Computed values

C₈H₁₀K₂O₁₀ (space group No. 14) by r²SCAN+rVV10 shifted to the HSE06 gap => refractive index at 589 nm (at 4° from a) 1.53, refractive index at 589 nm (along b) 1.63, refractive index at 589 nm (nearly perpendicular to the ab plane) 1.65
lanthanum copper magnesium selenide LaCuMgSe₃ (space group No. 11) by r²SCAN shifted to the HSE06 gap => refractive index at 589 nm (at 38° from a) 2.85, refractive index at 589 nm (along b) 3.01, refractive index at 589 nm (at 25° from c) 3.02
potassium calcium yttrium chloride KCaYCl₆ (space group No. 163) by r²SCAN+rVV10 shifted to the HSE06 gap => refractive index at 589 nm (across c) 1.66, refractive index at 589 nm (along c) 1.65
cesium barium neptunium oxide Cs₃Ba₂NpO₆ (space group No. 12) by r²SCAN shifted to the HSE06 gap => refractive index at 589 nm (nearly perpendicular to the ab plane) 1.90, refractive index at 589 nm (at 9° from a) 1.93, refractive index at 589 nm (along b) 1.94
LiNbO3-type manganese titanate by r²SCAN+U shifted to the HSE06 gap => refractive index at 589 nm (across c) 2.44, refractive index at 589 nm (along c) 2.28 [measured: MnTiO3 (R-3): refractive index = 2.21 (at 589 nm, along c); MnTiO3 (pyrophanite, R-3): refractive index = 2.48 (at 589 nm, in the basal plane)]
actinium bismuth cadmium oxide AcBiCd₂O₆ (space group No. 146) by r²SCAN shifted to the HSE06 gap => refractive index at 589 nm (across c) 2.24, refractive index at 589 nm (along c) 2.18
potassium calcium neptunium oxide KCa₂NpO₆ (space group No. 146) by r²SCAN shifted to the HSE06 gap + SOC => refractive index at 589 nm (across c) 1.98, refractive index at 589 nm (along c) 1.95
Ba3Sn2As4 (space group C2/c) by r²SCAN+rVV10 shifted to the HSE06 gap => refractive index at 589 nm (along b) 3.74, refractive index at 589 nm (at 6° from c) 3.82, refractive index at 589 nm (nearly perpendicular to the bc plane) 3.93